Calculated properties

crystal; space group; case; theory; remark; result; expt.
orthorhombic SbInS2Te; Imm2, orthorhombic; -; DFT-PBE; -; ΔH_f -0.15 eV per atom; -
monoclinic Li4Cl3Br; C2/m, monoclinic; biaxial ε_∥ = +1.2%, (010) plane; PBE0@PBE; -; calculated smallest valence-to-conduction band gap at the same k-point 7.471 eV; -
orthorhombic CdMnGeO4; Imma, orthorhombic; +2.4% (001) biaxial strain, out-of-plane dimension fixed; DFT-PBEsol; -; "mean nearest-neighbour (NN) spacing 1.998 Å; shortest O–neighbor distance in the first coordination shell 1.879 Å; maximum first-shell O–neighbour separation r_max 2.307 Å"; -
Ba2ZrSnO6; Fm-3m; at 8 GPa; MACE-MPA-0 (machine-learned potential); -; volume 14.3 A^3/atom; -
hexagonal Cd2AsI; P-6m2, hexagonal; pressurized to 2 GPa; revPBE; -; "average DOS within approximately ±0.2 eV of the Fermi level 0.221 states/eV per atom; average band velocity magnitude at E_F 4.996 10⁵ m/s"; -
hexagonal BAs (boron arsenide); P6_3/mmc, hexagonal; -; PW91; -; volume 12.7 A^3/atom; BAs (F-43m): volume 13.63 Å³/atom (diffraction)
tetragonal NiCu2Zn; P4/mmm, tetragonal; -; optB88-vdW; -; volume 11.8 A^3/atom; volume 12.01 Å³/atom (diffraction)
tetragonal SiO2 (silica); I4_1/amd, tetragonal; pressurized to 4 GPa; HSEsol; -; calculated band-gap energy 8.37 eV; SiO2 (amorphous, fused silica) at ambient pressure: band gap 9.0 eV (298 K)
monoclinic Bi2RuAlO6; C2/m, monoclinic; -; DFT-PBEsol; -; average distance from the Ru site to its 6 nearest neighbors 1.971 Å; -
cubic BiSn; Fm-3m, cubic; under uniaxial strain of +2% in the [110] direction; PW91; doubtful: the k-mesh, or the interpolation on it, may be too coarse; "average DOS within approximately ±0.2 eV of the Fermi level 0.633 states/eV per atom; average band velocity magnitude at E_F 12.35 10⁵ m/s"; -
InB5N3P3; P3m1; -; rev-vdW-DF2; -; average DOS within approximately ±0.4 eV of the Fermi level 0.243 states/eV per atom; -
orthorhombic Sr2ZrTiO6; Pmna, orthorhombic; -; optB86b-vdW; doubtful; electron band mass 0.80 m_0; -